crystal  symmetry  system  functional  remark  result  observed
ordered Ag2In0.5Ga0.5BS4  C2  -  HSE  -  volume 20 Å³/atom  -
Nb-Au compound NbAu  P4/mmm  -  MACE-MPA-0 (machine-learned potential)  -  E_f -0.1 eV/atom  -
CdPbHg4Se2Te4  C2  -  r²SCAN  -  E_f -0.3 eV/atom  -
Co2Si  P63/mmc  -  SevenNet-0 (machine-learned potential)  -  volume 11 Å³/atom  Co2Si (Pnma): volume = 10.89 Å³/atom (diffraction)
CuBSi4N4  P-43m  -  v2-sregTM  -  computed energy band gap 0.2 eV  -
barium mercury phosphide BaHg2P2  P-3m1  -  GGA-PBEsol  -  volume 25 Å³/atom  -
C2H2Cl4  P2_1/c  -  DFT-LDA  doubtful  directional harmonic mean hole mass ⟨1/mh*⟩⁻¹ 2.868 mₑ  -
hafnium oxysulfide (HfOS)  P2_13  -  r²SCAN  -  min. optical phonon freq. at Γ (imag. as negative) 107.6 cm^-1; direction-averaged optical dielectric constant 6.531; static refractive index n(0) averaged over directions 2.556; birefringence Δn (ne − no) 0.000  -
Cu4P3S4  P-1  -  M08-SO  -  computed minimum direct band gap 4.678 eV  -
nickel cobalt silicide NiCo3Si8  Cmmm  under biaxial strain of -1.6% in the (001) plane  r²SCAN  -  volume 12 Å³/atom  -
rubidium mercury thallium chloride RbHgTlCl6  P312  -  GGA-PBEsol  without LO-TO splitting  highest Γ-point phonon frequency 241 cm^-1  -
calcium rhodium zinc oxide Ca2RhZnO6  C2/m  -  r²SCAN  -  E_f -1.9 eV/atom  -